1. ordered Ga0.25Al0.75P0.25As0.75 (No. 8), +0.8% uniaxial deformation along [010]: PBE0@PBE calculated direct gap E_g,dir 2.767 eV
2. Au5Cu3Sn8 (P-3m1): PET-OMat-S (machine-learned potential) formation energy per atom -0.2 eV per atom
3. TiPt2NiSi4 (Pm), +1.5% uniaxial strain along [010]: GGA-PBE cell volume per atom 15 Å3/atom
4. zinc-blende CdS (No. 216): GGA-PBE (remark: doubtful) ε(0) 10 [lab value: CdS (hexagonal, P63mc): static permittivity = 8.9 (single crystal)]
5. B-Nb2O5 (No. 15), +1% uniaxial deformation along [010]: GGA-PBE calculated band gap 2.6 eV [lab value: unstrained Nb2O5 (orthorhombic T-phase, Pbam): band gap = 3.42 eV (powder, UV-vis spectroscopy)]
6. Mn2AlB2 MAB phase, ferromagnetic order: r²SCAN electronic DOS in a window of about ±0.4 eV centered on the Fermi energy 0.396 states/eV per atom, spin polarization near the Fermi level 40.74 %, maximum spin magnetic moment on a single atom 0.527 μB [lab value: Mn2AlB2 (Cmmm): ordered moment = 0.71 μB (for Mn, 1.6 K, neutron powder diffraction)]
7. ordered InAs0.25Sb0.75 (No. 115), at a pressure of 2 GPa: LAK calculated band gap 0.3 eV
8. Al6PAs4Sb (No. 146): PBE+D3 (remark: doubtful: it includes the strain energy of another functional's geometry) formation energy per atom -0.4 eV per atom
9. GeSn5N8 (Pm): GGA-PBE cell volume per atom 16 Å3/atom
10. nickel titanium vanadium oxide (Ni2TiVO6) (No. 146): r²SCAN magnetic moment 0.5 μB/atom
11. ordered Hf0.5Zr0.5O2 (No. 7), (010) biaxial strain, ε = +1%: GGA-PBE electron effective mass m* 1.91 mₑ
12. Ti2MnOs (Fm-3m), at 1.5 GPa: GGA-PBE magnetic moment 0.1 μB/atom